DFT results

GGA-PBEsol run on Be2C in Fm-3m, +1.6% biaxial strain in the (001) plane finished: volume per atom = 6.9 A^3/atom [experiment: unstrained Be2C (Fm-3m): volume = 6.77 Å³/atom (diffraction)]
PET-OMAD-S (machine-learned potential) run on L12 YIn3, at 2 GPa finished: volume per atom = 23.0 A^3/atom [experiment: YIn3 (Pm-3m) at ambient pressure: volume = 24.33 Å³/atom (diffraction)]
GGA-PBEsol run on TiNbSi in P3m1 finished: volume per atom = 16.8 A^3/atom
GGA-PBEsol run on D022 niobium trialuminide, +1% uniaxial strain along [110] finished: volume per atom = 15.8 A^3/atom